First-principles data

Calculations on TaZr3Si2Ge2 (Pm) with optB88-vdW yield an average volume per atom of 17.9 A^3/atom. Calculations on GaN (P-6m2) with PET-MAD-S 1.6 (machine-learned potential) yield an E − EWZ of 954.5 meV/atom. Calculations on CoFe (Pm-3m) with DFT-LDA yield a net spin moment of 2.15 μ_B/atom. In experiments on CoFe (Pm-3m), the saturation moment per atom is 2.5 μB (ordered CsCl type, 298 K, atomically ordered, approximate value). With PET-OMat-S+D3(BJ) (machine-learned potential), we obtain for InF3 (P-3m1) (pressurized to 12 GPa) an average volume per atom of 12.0 A^3/atom. In experiments on InF3 (R-3c) at ambient pressure, the volume is 15.19 Å³/atom (diffraction). Calculations on ordered Zr0.5Ti0.5O2 (Cmmm) (under biaxial strain of +1.2% in the (001) plane) with PET-MAD-S 1.6 (machine-learned potential) yield an average volume per atom of 11.8 A^3/atom. With PBE+D3, we obtain for SiO2 (Cc) (uniaxial strain ∥ [100]: -3%) an average volume per atom of 13.7 A^3/atom. When unstrained SiO2 (Cc) is measured, the volume is 14.74 Å³/atom (diffraction). With SevenNet-l3i5 (machine-learned potential), we obtain for Al3BN4 (P-43m) a formation energy per atom of -1.17 eV atom⁻¹. Calculations on MoN (P63/mmc) (-1.6% biaxial strain in the (0001) plane) with PET-OMat-S (machine-learned potential) yield a strain-induced change in total energy of 11.22 meV/atom and an average in-plane normal stress (+ tensile, − compressive) of -11.35 GPa.